Q: What does DFT (r2SCAN) give for Cr2Se3 (space group R-3c)?
A: The volume is 20.0 Å³/atom.
Measurements on Cr2Se3 (R-3) find a volume of 19.49 Å³/atom (diffraction).

Task: estimate the DFT (r2SCAN) result for L12 NbIr3 ((001)-plane biaxial strain: +1.5%).
Answer: volume 15.1 Å³/atom
Experiment gives unstrained NbIr3 (Pm-3m) a volume of 14.75 Å³/atom (diffraction).